Calculated properties

Q: What does N12-SX give for Mg₂TiSiN₄ (No. 26)?
A: The calculated VBM–CBM gap is 3.61 eV.

Task: estimate the LC-ωPBE result for CoRh3Sb4S4 (R3) (on the lattice of CoRh3As4S4).
Answer: calculated VBM–CBM gap 5.88 eV

Task: estimate the PBEsol+DMFT result for FePt₄Mn₄ (No. 139).
Answer: calculated VBM–CBM gap 0.00 eV

Task: estimate the DFT-HSE06 result for zircon GdVO₄ (+1% [110] uniaxial strain).
Answer: calculated VBM–CBM gap 4.44 eV

Q: What does DFT-HSE06 give for SrMgPt₂Si₂ (No. 164)?
A: The calculated VBM–CBM gap is 0.00 eV.

Q: What does DSH give for LiAlO₂ (No. 122)?
A: The calculated VBM–CBM gap is 9.09 eV.

Q: What does MN15 give for Ga₃Al₂P₄Sb (No. 44) (+1.5% isotropic strain within the (001) plane)?
A: The calculated VBM–CBM gap is 2.86 eV.

In experiments on unstrained BaMgF4 (Cmc21), the optical gap is 9.5 eV (absorption onset from transmission and excitation spectra).
Q: What does SCAN0 give for BaMgF₄ (No. 63) (+2% [010] uniaxial strain)?
A: The calculated VBM–CBM gap is 10.30 eV.

Task: estimate the r2SCAN+rVV10 result for Ba₂NiP₂ (No. 139).
Answer: calculated VBM–CBM gap 0.00 eV

Task: estimate the WC result for MnCoZn₂ (No. 139) (under an applied pressure of 3 GPa).
Answer: calculated VBM–CBM gap 0.00 eV

Q: What does evGW0@r2SCAN give for Nb₃SbO₈F₄ (No. 25)?
A: The calculated VBM–CBM gap is 4.11 eV.

Task: estimate the r2SCAN+rVV10 result for Ti₂TaVN₂ (No. 99) (-1.5% isotropic strain within the (100) plane).
Answer: calculated VBM–CBM gap 0.00 eV

Q: What does DFT-r2SCAN give for ordered Al₀.₂₅In₀.₇₅Se (No. 1)?
A: The calculated VBM–CBM gap is 1.23 eV.

Task: estimate the rVV10 result for C6H11NO5 (P1) (at 4 GPa).
Answer: calculated VBM–CBM gap 4.53 eV

Measurements on unstrained PdSn (B31, Pnma) find a band gap of 0 eV (a metal, no gap).
Q: What does vdW-DF-cx give for PdSn (No. 191) (same cell size and shape as AgSn)?
A: The calculated VBM–CBM gap is 0.00 eV.

Experimentally, GaN (F-43m) has a band gap of 3.23 eV (zincblende, direct, modulated photoreflectance).
Q: What does DFT-r2SCAN give for β-GaN?
A: The calculated VBM–CBM gap is 2.12 eV.

Q: What does DFT-HSE06 give for HfMnAu6 (C2/m) (+3.6% uniaxial strain along [010], other dimensions held)?
A: The calculated VBM–CBM gap is 0.00 eV.

When unstrained SiO2 (quartz, P3121) is measured, the band gap is 9.0 eV (approximate).
Q: What does DFT-HSE06 give for alpha-cristobalite SiO2 (P41212) (+1.5% shear strain between [001] and [110])?
A: The calculated VBM–CBM gap is 7.41 eV.

Q: What does B1WC give for Cd₂Hg₃S₂Se₃ (No. 8) (-1.2% isotropic strain within the (100) plane)?
A: The calculated VBM–CBM gap is 0.49 eV.

Q: What does GLLB-SC give for PbMgPF (No. 129) (same cell size and shape as BaMgPF)?
A: The calculated VBM–CBM gap is 2.24 eV.

Task: estimate the HSE06+D3(BJ) result for C₁₄H₁₀N₄O₄ (No. 2) (-0.8% [100] uniaxial strain).
Answer: calculated VBM–CBM gap 4.25 eV

Task: estimate the DFT-r2SCAN result for Ca₂MgTl₄Al₂ (No. 2) (P1̄ ordering, 67% unlike pairs).
Answer: calculated VBM–CBM gap 0.00 eV

Task: estimate the DFT (LDA) result for Pb3SnSeTe2S (Pmm2) (+0.8% biaxial strain in the (001) plane) (remark: doubtful: the gap is so narrow that the bands may be crossed or inverted).
Answer: calculated VBM–CBM gap 0.06 eV

Task: estimate the evGW0@r2SCAN result for Cd₆S₂SeTe₃ (No. 8) (-1% isotropic strain within the (001) plane).
Answer: calculated VBM–CBM gap 1.26 eV

Task: estimate the DFT (LDA) result for Sc₅Pt₄Li (No. 123) (-1.6% isotropic strain within the (001) plane).
Answer: calculated VBM–CBM gap 0.00 eV

Task: estimate the rev-vdW-DF2 result for SnC₂N₂Se₂ (No. 2) (under an applied pressure of 3 GPa).
Answer: calculated VBM–CBM gap 1.89 eV

Q: What does WC give for Si₃C₄ (No. 12) (sheared by +1.5% between the [100] and [010] axes)?
A: The calculated VBM–CBM gap is 0.61 eV.

Q: What does DFT-PBEsol give for La₄Rh₄AlIn (No. 12)?
A: The calculated VBM–CBM gap is 0.00 eV.

Task: estimate the AM05 result for NaCuCdS₂ (No. 156) (under an applied pressure of 3 GPa).
Answer: calculated VBM–CBM gap 0.23 eV

Task: estimate the DFT-HSE06 result for MnAgIn₂Te₄ (No. 121) (-1.5% isotropic strain within the (001) plane).
Answer: calculated VBM–CBM gap 0.00 eV

Task: estimate the DFT-HSE06 result for Ga₂AlB₂As₅ (No. 160) (R3m ordering, 40% unlike pairs).
Answer: calculated VBM–CBM gap 0.99 eV

Task: estimate the DFT-PBEsol result for MgHg3Te4 (P-4m2).
Answer: calculated VBM–CBM gap 0.00 eV